Calculated properties

compound, symmetry, case, functional, remark, volume per atom [Å^3/atom], experimental value
CaLaCu, Cmcm, -, WC, -, 28.5, -
La2Cr2O3Se2, I4/mmm, -, PET-OMat-S (machine-learned potential), not the ground state, 18.3, -
N (nitrogen), C2/c, under 4 GPa, r2SCAN+D3(BJ), -, 14.2, -
Ge7Si9, R3m, -, DFT (PBEsol), -, 21.1, -
Zn2SnTeSe3, Cm, -, hybrid DFT (HSE06), -, 27.6, -
NiCu2, P-3m1, -, r2SCAN+rVV10, -, 10.9, -
BaSrPdGa, R3m, under 2 GPa, PET-MAD-S 1.6 (machine-learned potential), -, 33.4, -
TiCu5Sb, P4/mmm, -, hybrid DFT (HSE06), -, 15.3, -
LiBC (lithium borocarbide), P-6m2, -, DFT (LDA), -, 7.5, -
In3AlAs4, P3m1, -, DFT (r2SCAN), -, 27.0, -
Cu4LiI5, R-3m, -, BEEF-vdW, -, 25.4, -
alpha-cristobalite-like CO2, P41212, -, DFT (PBEsol), -, 7.6, "CO2 (Pa-3): volume = 14.82 Å³/atom (150 K, diffraction)"
NbIr, P21/m, -, PET-OMAD-S (machine-learned potential), -, 15.7, NbIr (P4/mmm): volume = 15.65 Å³/atom (diffraction)
Ag2O3 (silver(III) oxide), Fdd2, -, vdW-DF2, -, 14.0, volume = 12.36 Å³/atom (diffraction)
RuSn, P63/mmc, -, optB88-vdW, -, 20.5, -
CdZn3Se2Te2, R3m, -, DFT (r2SCAN), -, 27.1, -
WMoO4, Cmmm, uniaxial strain ∥ [001]: -0.75%, DFT (r2SCAN), -, 10.9, -
AgSi, P21/m, -, DFT (r2SCAN), -, 17.6, -
TaNbNi, Ima2, -, DFT (PBEsol), -, 15.2, -
Ca2AuZn3, Cm, -, DFT (r2SCAN), -, 20.9, -
Rh2ZnIn, P4/mmm, -1% biaxial strain in the (110) plane, DFT (r2SCAN), -, 14.7, -
Ga4As2BiP, I-4, -0.8% biaxial strain parallel to (110), AM05, -, 24.3, -
TiV3CN3, Pm-3m, -, HSEsol, -, 8.5, -
CaPd2Sb, R-3m, -, PET-OMAD-S (machine-learned potential), -, 21.0, -